In the lab, MgZnO2 (alloy, P63mc) shows a band gap of 4.5 eV (film). Within WC, MgZnO2 (No. 160) is found to have a theoretical VBM–CBM gap of 1.61 eV.
Tl2ClI (Amm2) was studied in DFT-LDA, where its formation energy per atom equals -1.10 eV atom⁻¹.